Simulation summary

DFT (LDA) run on Cu3Au-type Ni3Mn (remark: doubtful) finished: Fermi velocity averaged over the Fermi surface = 1.958 10⁵ m/s
DFT-PBEsol run on antifluorite Mg2Sn [Fm-3m] finished: mean atomic volume = 25.5 Å³ per atom; vs observed: volume = 25.80 Å³/atom (diffraction)